At the BEEF-vdW level, B2 TiNi (Pm-3m) shows a C<sub>33</sub> of 172 GPa, a C<sub>44</sub> of 48.2 GPa and a C<sub>66</sub> of 48.2 GPa. Experiment gives it a C44 of 40 GPa (B2).
At the B3LYP level, zircon gadolinium vanadate shows a C<sub>33</sub> of 300 GPa, a C<sub>44</sub> of 46.2 GPa and a C<sub>66</sub> of 16.6 GPa.
According to B3LYP, ulexite (NaCaB<sub>5</sub>O<sub>6</sub>(OH)<sub>6</sub>·5H<sub>2</sub>O) has a C<sub>33</sub> of 59.1 GPa, a C<sub>44</sub> of 16.0 GPa and a C<sub>66</sub> of 12.3 GPa.
At the PBEsol level, cubic rubidium tetrahydroborate (F-43m) shows a C<sub>33</sub> of 34.1 GPa, a C<sub>44</sub> of 5.6 GPa and a C<sub>66</sub> of 5.6 GPa.
At the LAK level, hexagonal close-packed terbium metal shows a C<sub>33</sub> of 80.8 GPa, a C<sub>44</sub> of 27.3 GPa and a C<sub>66</sub> of 27.9 GPa. Measurements on it find a C33 of 72.25 GPa (α, hcp, single crystal, 300 K, adiabatic) and a C44 of 21.75 GPa (α, close-packed hexagonal, single crystal, 300 K).
According to vdW-DF3-opt2, MnP-type nickel monosilicide has a C<sub>33</sub> of 239 GPa, a C<sub>44</sub> of 108 GPa and a C<sub>66</sub> of 130 GPa.
At the vdW-DF-cx level, cubic perovskite potassium nickel trifluoride shows a C<sub>33</sub> of 159 GPa, a C<sub>44</sub> of 35.7 GPa and a C<sub>66</sub> of 35.7 GPa.
At the optB86b-vdW level, Sn<sub>5</sub>Cu<sub>6</sub> (C2/c) shows a C<sub>33</sub> of 134 GPa, a C<sub>44</sub> of 32.5 GPa and a C<sub>66</sub> of 39.4 GPa.
At the r²SCAN+D3 level, zinc-blende AlP (F-43m) shows a C<sub>33</sub> of 139 GPa, a C<sub>44</sub> of 67.4 GPa and a C<sub>66</sub> of 67.4 GPa.
According to revPBE, cobalt monophosphide (Pnma) has a C<sub>33</sub> of 310 GPa, a C<sub>44</sub> of 110 GPa and a C<sub>66</sub> of 110 GPa.
At the HSE06 level, holmium manganite (P6<sub>3</sub>cm) shows a C<sub>33</sub> of 345 GPa, a C<sub>44</sub> of 108 GPa and a C<sub>66</sub> of 62.6 GPa.
At the revTPSS level, wurtzite AlN (P63mc) shows a C<sub>33</sub> of 358 GPa, a C<sub>44</sub> of 111 GPa and a C<sub>66</sub> of 122 GPa. When it is measured, the C33 is 390 GPa, the C44 is 120 GPa (wurtzite, 300 K) and the C66 is 130 GPa.
According to HSE06+D3, paraelectric SbSI (Pnma) has a C<sub>33</sub> of 39.7 GPa, a C<sub>44</sub> of 31.2 GPa and a C<sub>66</sub> of 15.1 GPa.
According to HSE06, mercuric telluride (F-43m) has a C<sub>33</sub> of 52.6 GPa, a C<sub>44</sub> of 22.5 GPa and a C<sub>66</sub> of 22.5 GPa. In experiments on HgTe (F-43m), the C44 is 20.4 GPa (single crystal, 290 K).
At the HSEsol level, α-BiBO shows a C<sub>33</sub> of 134 GPa, a C<sub>44</sub> of 10.2 GPa and a C<sub>66</sub> of 72.8 GPa.
According to HSEsol, dilithium tetraborate (I4<sub>1</sub>cd) has a C<sub>33</sub> of 40.5 GPa, a C<sub>44</sub> of 57.0 GPa and a C<sub>66</sub> of 59.2 GPa. In experiments on it, the C33 is 54.2 GPa (single crystal, 298 K), the C44 is 57.8 GPa (single crystal, 298 K) and the C66 is 46.7 GPa (tetragonal (4mm), single crystal).
According to AM05, α-titanium silicocarbide has a C<sub>33</sub> of 375 GPa, a C<sub>44</sub> of 167 GPa and a C<sub>66</sub> of 148 GPa.
At the revPBE level, PbFCl-type barium fluoride chloride shows a C<sub>33</sub> of 48.0 GPa, a C<sub>44</sub> of 15.7 GPa and a C<sub>66</sub> of 16.7 GPa. In the lab, it shows a C33 of 65.6 GPa (sound velocities), a C44 of 20.4 GPa (sound velocities) and a C66 of 23.8 GPa (sound velocities).
At the optB86b-vdW level, YNi2B2C (I4/mmm) shows a C<sub>33</sub> of 274 GPa, a C<sub>44</sub> of 62.4 GPa and a C<sub>66</sub> of 131 GPa. Experimentally, it has a C33 of 261 GPa (300 K, ultrasound), a C44 of 64.4 GPa (300 K, ultrasound) and a C66 of 142 GPa (single crystal, 300 K, resonant ultrasound spectroscopy).
According to optB86b-vdW, B2 ZnTm has a C<sub>33</sub> of 100 GPa, a C<sub>44</sub> of 49.2 GPa and a C<sub>66</sub> of 49.2 GPa. In experiments on it, the C44 is 52.2 GPa (300 K).
According to HSE06+D3, NaI (Fm-3m) has a C<sub>33</sub> of 47.5 GPa, a C<sub>44</sub> of 8.4 GPa and a C<sub>66</sub> of 8.4 GPa. When NaI (Fm-3m) is measured, the C44 is 7.33 GPa (single crystal, 300 K).
According to revPBE, B1 magnesium sulphide has a C<sub>33</sub> of 130 GPa, a C<sub>44</sub> of 52.7 GPa and a C<sub>66</sub> of 52.7 GPa.
At the PBE level, hematite (iron sesquioxide) shows a C<sub>33</sub> of 261 GPa, a C<sub>44</sub> of 60.8 GPa and a C<sub>66</sub> of 73.1 GPa. As measured, it has a C33 of 299.2 GPa (single crystal, 298 K, ultrasonic), a C44 of 85.3 GPa (hematite, single crystal, natural crystal, slightly imperfect) and a C66 of 93.5 GPa (hematite, single crystal).
At the LDA level, α-Sr3(PO4)2 (R-3m) shows a C<sub>33</sub> of 236 GPa, a C<sub>44</sub> of 54.6 GPa and a C<sub>66</sub> of 51.6 GPa.